First-principles data

Q: What does vdW-DF-cx give for zircon ErVO₄?
A: The cell volume per atom is 12.9 Å3/atom.
In the lab, it shows a volume of 13.17 Å³/atom (diffraction).

Task: estimate the revPBE result for zinc-blende InAs.
Answer: cell volume per atom 30.3 Å3/atom
In the lab, InAs (F-43m) shows a volume of 27.79 Å³/atom (diffraction).